Simulation summary

revPBE run on pyrite-type platinum diantimonide finished: compression modulus = 99 GPa
r2SCANh run on perovskite neodymium scandium oxide finished: compression modulus = 178 GPa
revPBE+D3 run on CeNi₂Al₃ (P6/mmm) finished: compressional wave velocity v_p = 6.23 km/s, S-wave velocity V_S = 3.71 km/s, T_Debye = 490 K
B3LYP run on zircon-type neodymium orthovanadate finished: formation energy per atom = -3.31 eV/atom
revPBE run on Eu (europium) (Im-3m) finished: volume per atom = 45.1 Å³/atom
RPBE run on hexagonal vanadium disilicide finished: lattice constant a = 4.593 Å, unit-cell parameter c = 6.399 Å [expt.: a = 4.562, c = 6.359 Å (hexagonal, CrSi2 type)]
vdW-DF3-opt2 run on ZnMn₂O₄ (zinc manganese oxide) (I4₁/amd) finished: m_spin(Mn) = 3.07 μB
PBEsol, at 300 K with vibrations, on the crystal relaxed again in that run on B1 potassium fluoride finished: volume per atom = 19.4 Å³/atom [expt.: volume 19.11 Å³/atom (diffraction)]
HSE06 run on BaGd2ZnO5 (Pnma) finished: m_spin(Gd) = 6.88 μB
r2SCAN+rVV10 run on α-manganomanganic oxide finished: lattice constant a = 5.732 Å, unit-cell parameter c = 9.371 Å [expt.: a = 5.75, c = 9.42 Å (tetragonal)]
r2SCAN+D3 run on antifluorite diberyllium carbide finished: lattice constant a = 4.296 Å [expt.: a = 4.33 Å (CaF2 type)]
revPBE run on BiVO₂(SeO₃)₂ (P2₁/c) (remark: it relaxed far from the starting structure) finished: formation energy per atom = -1.21 eV/atom
B3LYP run on Cs₃Bi₂Br₉ (caesium bismuth bromide) (P-3m1) finished: lattice constant a = 8.357 Å, unit-cell parameter c = 10.272 Å [expt.: a = 7.969, c = 9.858 Å (trigonal (I), 300 K, powder XRD)]
PBE0 run on cubic barium difluoride finished: electronic dielectric constant = 2.19 [expt.: electronic permittivity 2.16]
optB86b-vdW run on RbTbSe₂ (R-3m) (remark: 4f levels left out) finished: calculated direct band gap = 2.53 eV
PBE run on B3 beryllium telluride finished: compression modulus = 56 GPa [expt.: bulk modulus 66.8 GPa]